At the DFT-PBEsol level, Na2Nb2Se3O (P3m1) (remark: doubtful) shows a mean electronic relative permittivity of 11.56 and a long-wavelength refractive index (mean over directions) of 3.400.
At the DFT-PBEsol level, HfZrO2Se2 (Pmm2) (at 2 GPa) (remark: doubtful) shows a mean electronic relative permittivity of 10.48 and a long-wavelength refractive index (mean over directions) of 3.238.
According to DFT-PBEsol, BaMgSbH (P4/nmm) (remark: doubtful) has a mean electronic relative permittivity of 9.713 and a long-wavelength refractive index (mean over directions) of 3.117.
At the EV93 level, BiAsO4 (I41/amd) shows a mean electronic relative permittivity of 4.452, a long-wavelength refractive index (mean over directions) of 2.110 and a birefringence (extraordinary less ordinary index) of 0.129. In experiments on BiAsO4 (tetrarooseveltite, scheelite type, I41/a), the refractive index is 2.2 (at 589 nm, mean index).
At the DFT-PBEsol level, GaAl2As3 (P3m1) (remark: doubtful) shows a mean electronic relative permittivity of 10.99 and a long-wavelength refractive index (mean over directions) of 3.315.
At the DFT-PBEsol level, Be6CdHgTe8 (F-43m) (remark: doubtful) shows a mean electronic relative permittivity of 8.592 and a long-wavelength refractive index (mean over directions) of 2.931.
At the DFT-PBEsol level, ordered Cs1.5Na0.5PdH2 (Amm2) (remark: doubtful) shows a mean electronic relative permittivity of 6.937 and a long-wavelength refractive index (mean over directions) of 2.634.
According to AK13, tetragonal perovskite BaTiO3 has a mean electronic relative permittivity of 5.473, a long-wavelength refractive index (mean over directions) of 2.339 and a birefringence (extraordinary less ordinary index) of -0.188. As measured, it has an electronic permittivity of 5.3 (tetragonal perovskite, single crystal, ellipsometry), a refractive index of 2.365 (at 546 nm) and a size of the birefringence of 0.055 (tetragonal, single crystal, at 589 nm, 298 K, optically negative, nc < na).
At the DFT-PBEsol level, ZrTiPd2Si2 (P-4m2) (remark: doubtful) shows a mean electronic relative permittivity of 19.91 and a long-wavelength refractive index (mean over directions) of 4.463.
According to DFT-PBEsol, CuAlTe2 (P42/m) has a mean electronic relative permittivity of 7.588 and a long-wavelength refractive index (mean over directions) of 2.755. Experimentally, CuAlTe2 (chalcopyrite, I-42d) has a refractive index of 3.3.
According to DFT-PBEsol, CuBiO2 (P21/m) (-1.5% biaxial strain in the (001) plane) (remark: doubtful) has a mean electronic relative permittivity of 7.450 and a long-wavelength refractive index (mean over directions) of 2.730.
According to DFT-PBEsol, Hg2Be5S7 (I-4m2) (remark: doubtful) has a mean electronic relative permittivity of 7.090 and a long-wavelength refractive index (mean over directions) of 2.663.
At the SOGGA level, CsAs4N3O6 (P6/mmm) shows a mean electronic relative permittivity of 3.541, an onset of strong absorption (10 per μm) of 3.809 eV, a reflectance at 589 nm of 12.82 %, a refractive index at 589 nm of 2.115, an extinction coefficient at 589 nm of 0.000 and a refractive index at 193 nm of 1.986.
According to r²SCAN+D3(BJ), Ba2Ag2ZnO2Se2 (I4/mmm) (remark: doubtful) has a mean electronic relative permittivity of 6.561 and a long-wavelength refractive index (mean over directions) of 2.562.
At the DFT-PBEsol level, RbAuTeSe2 (C2/c) (remark: doubtful) shows a mean electronic relative permittivity of 10.87 and a long-wavelength refractive index (mean over directions) of 3.297.
At the SG4 level, CdZn4SeTe4 (Imm2) (remark: doubtful) shows a mean electronic relative permittivity of 8.813 and a long-wavelength refractive index (mean over directions) of 2.969.
At the DFT-PBEsol level, Sb4N6O (Pnnm) (remark: doubtful) shows a mean electronic relative permittivity of 5.044 and a long-wavelength refractive index (mean over directions) of 2.246.
At the DFT-PBEsol level, CuCPS (R3m) shows a mean electronic relative permittivity of 7.675 and a long-wavelength refractive index (mean over directions) of 2.770.
At the N12 level, SrTiIrAl (F-43m) (remark: doubtful) shows a mean electronic relative permittivity of 33.43 and a long-wavelength refractive index (mean over directions) of 5.782.
At the GAM level, LiNbRuGe (F-43m) (remark: doubtful) shows a mean electronic relative permittivity of 26.51 and a long-wavelength refractive index (mean over directions) of 5.149.
According to DFT-PBEsol, InBN2 (P3m1) (remark: doubtful) has a mean electronic relative permittivity of 8.082 and a long-wavelength refractive index (mean over directions) of 2.843.
At the DFT-PBEsol level, PbHg4SeTe4 (Imm2) (remark: doubtful) shows a mean electronic relative permittivity of 13.85 and a long-wavelength refractive index (mean over directions) of 3.722.
According to DFT (LDA), YAuO2 (P63/mmc) (+1% biaxial strain in the (0001) plane) has a mean electronic relative permittivity of 5.622, a long-wavelength refractive index (mean over directions) of 2.371 and a birefringence (extraordinary less ordinary index) of -0.119.
At the DFT-PBEsol level, Sr5Bi2OS (P4/mmm) (remark: doubtful) shows a mean electronic relative permittivity of 10.15 and a long-wavelength refractive index (mean over directions) of 3.186.
According to DFT-r2SCAN, MgPb2SnS4 (C2/m) (remark: doubtful) has a mean electronic relative permittivity of 11.88 and a long-wavelength refractive index (mean over directions) of 3.446.
At the DFT-PBEsol level, Ca3Ag3SbP2 (P-6) (remark: doubtful) shows a mean electronic relative permittivity of 24.34 and a long-wavelength refractive index (mean over directions) of 4.934.
According to DFT-PBEsol, GaSbAl4N2P4 (Cm) (remark: doubtful) has a mean electronic relative permittivity of 10.66 and a long-wavelength refractive index (mean over directions) of 3.265.
According to EV93, CaNa2I4 (C2/m) has a mean electronic relative permittivity of 3.451 and a long-wavelength refractive index (mean over directions) of 1.858.
According to DFT-PBEsol, KCaHgSb (P-43m) (remark: doubtful) has a mean electronic relative permittivity of 22.24 and a long-wavelength refractive index (mean over directions) of 4.716.
At the EV93 level, Ba2AsBr (R-3m) shows a mean electronic relative permittivity of 5.235 and a long-wavelength refractive index (mean over directions) of 2.288.
At the DFT-PBEsol level, TlVN2 (Fd-3m) (remark: doubtful) shows a mean electronic relative permittivity of 21.00 and a long-wavelength refractive index (mean over directions) of 4.582.
According to DFT-PBEsol, ordered Cd0.2Zn0.8S0.4Se0.6 (Imm2) (remark: doubtful) has a mean electronic relative permittivity of 7.007 and a long-wavelength refractive index (mean over directions) of 2.647.